Crystal	Symmetry	System	Functional	Result	observed
TaWMo4P6	P1	-	r2SCAN	unit cell dimension a 5.627 Å; b lattice parameter 5.627 Å; c 7.185 Å	-
RhCo4Al5	P4/mmm	-	PBEsol	density of states within about 0.2 eV of the Fermi energy 0.475 states/eV per atom; Voigt–Reuss–Hill shear modulus 116.4 GPa; modulus of elasticity (Hill average) 291.9 GPa; elastic modulus C11 304.0 GPa; elastic modulus C12 151.3 GPa; elastic modulus C13 134.7 GPa	-
Mg2RuIn	P6_3/mmc	In-site Cd, 1 in 8	LDA	density of states within about 0.4 eV of the Fermi energy 0.535 states/eV per atom	-
enargite-type copper selenophosphate	-	-	r2SCAN	unit cell dimension a 7.675 Å; b lattice parameter 6.668 Å; c 6.377 Å	a = 7.685, b = 6.656, c = 6.377 Å (diffraction, on the paper's own axes)
MnRh5In4(1 0 1) surface	P4/mmm	6.2 Å film	PBEsol+DMFT	largest paramagnetic-state d-shell local moment at long times 4.031 Bohr magnetons; maximum short-time (τ = 0) d-shell moment 4.124 Bohr magnetons	-
Y6CoSb2	P-62m	-	r2SCAN	formation energy -0.67 eV per atom	-
alpha-nickel molybdate	C2/m	-	PBEsol+DMFT	largest paramagnetic-state d-shell local moment at long times 1.843 Bohr magnetons; maximum short-time (τ = 0) d-shell moment 1.894 Bohr magnetons	-
GaAlNSb	Cc	N-site O, 1 in 8	PBEsol	energy of substitution -1.90 eV	-